Computed values

Hf3Cu4Ga2 [P-62m, no. 189]
functional: PET-OMAD-S (machine-learned potential)
min. optical phonon freq. at Γ (imag. as negative): 85.91 cm⁻¹

BAlSb2 [R3m, no. 160]
functional: PBE
density: 4.820 g/cm^3
⟨dNN⟩: 2.410 angstrom
lattice parameter a: 4.053 angstrom
unit-cell edge length c: 20.44 angstrom
average nearest-neighbor distance at the 4-coordinate B site: 2.408 angstrom

TiSiO4 [P2, no. 3], ε_[010] = -2.4%, uniaxial
functional: rigid-ion Morse (force field)
average volume per atom: 16 Å3/atom

B2 CdAg
functional: SevenNet-l3i5 (machine-learned potential)
remark: without LO-TO splitting
highest optical phonon frequency at Γ: 118 cm⁻¹

Ge5Si3 [P3m1], -3.6% uniaxial strain along [0001], other dimensions held
functional: PET-OMat-S (machine-learned potential)
min. optical phonon freq. at Γ (imag. as negative): 51.84 cm⁻¹

SnS2 [P63/mmc, no. 194]
functional: LDA
remark: doubtful: it includes the strain energy of another functional's geometry
ΔE relative to P63mc: 272.1 meV per atom

α-LiAlO2
functional: LDA (VWN)
average electron effective mass: 0.51 mₑ

Mo3ReS8 [Pmm2], -3% biaxial strain in the (010) plane
functional: PBE
density of electronic states g(E) within roughly 0.4 eV on either side of the Fermi level: 0.219 states/eV per atom

FeBr3 [R-3]
functional: rev-vdW-DF2
remark: not the ground state
density of electronic states g(E) within roughly 0.2 eV on either side of the Fermi level: 0.748 states/eV per atom
near-EF spin polarization: -5.62 %
maximum site-projected spin moment: 3.694 μB
measured: ordered moment 4.9 μB (single crystal, for Fe, 4.8 K, single-crystal neutron diffraction)

wurtzite SiC, B4-type starting model
functional: PBEsol
remark: doubtful: it includes the strain energy of another functional's geometry
E_form: -0.3 eV atom⁻¹
measured: SiC (phase not stated): formation enthalpy -65.3 kJ/mol (298 K, marked uncertain)

NbNO [I41md], +1% uniaxial strain along [110]
functional: HSE06@PBE
calculated E_gap: 2.5 eV
measured: NbNO (P21/c): band gap 2.1 eV (film)

HfSnSe4 [Cmmm, no. 65]
functional: r²SCAN
remark: doubtful: it includes the strain energy of another functional's geometry
E_form: -0.8 eV atom⁻¹

IrNiGeSi [Pmc21, no. 26], ε_[001] = +3.6%, uniaxial
functional: LDA
average volume per atom: 14 Å3/atom

ordered PtS0.5Se1.5 [P3m1, no. 156]
functional: LDA
remark: doubtful: it includes the strain energy of another functional's geometry
E_form: -0.4 eV atom⁻¹

ordered HgS0.8Se0.2 [Imm2, no. 44]
functional: TPSS
remark: doubtful: it includes the strain energy of another functional's geometry
E_form: -0.1 eV atom⁻¹

ordered InSe0.5S0.5 [R3m, no. 160]
functional: PBE+D3(BJ)
reciprocal of the direction-averaged inverse hole effective mass: 0.209 mₑ